hexagonal Au1 Ga1 Y1 (space group P6₃/mmc) by PET-OMat-S (machine-learned potential) -> cell volume per atom 21.1 Å^3/atom
cubic ordered CuBr₀.₇₅Cl₀.₂₅ (space group P4̄3m) by GFN1-xTB (tight binding) -> m_h* (harmonic average over directions) 2.126 m_e, isotropic shear modulus μ (Hill approximation) 11.75 GPa, aggregate Young's modulus Y (VRH) 32.81 GPa, maximum phonon frequency at Γ (simulation cell) 236.2 cm^-1, enthalpy of mixing ΔH_mix from the F4̄3m end members CuBr and CuCl -2.856 meV/atom, Poisson's ratio (Hill) 0.397
half-Heusler TiNiSn by WC -> m_h* (harmonic average over directions) 0.921 m_e
B2 LuAu (space group Pm3̄m), +3% equibiaxial strain in (001), other strain components zero by CHGNet 0.3.0 (machine-learned potential) -> E(ε) − E(0) 22.57 meV/atom, average of the two in-plane principal stresses (tension taken as positive) 4.985 GPa
4H-Ag, relaxed from P63/mmc by PBEsol (remark: without LO-TO splitting) -> top zone-centre optical mode 180 cm^-1
alpha-LiAlO₂, uniaxially strained by -1.5% along [0001] by PET-OMat-S (machine-learned potential) -> cell volume per atom 8.1 Å^3/atom [expt.: unstrained LiAlO2 (P41212): volume = 10.43 Å³/atom (345 K, diffraction)]
zinc-blende CdTe (space group F-43m), +3% uniaxial strain along [001], other dimensions held by PBEsol -> electron effective mass 0.05 m_e [expt.: unstrained CdTe (cubic, F-43m): electron mass = 0.096 m_e]
antifluorite Na₂Se, uniaxially strained by -3% along [001] by GW (G0W0 from PBE) -> theoretical E_gap 3.63 eV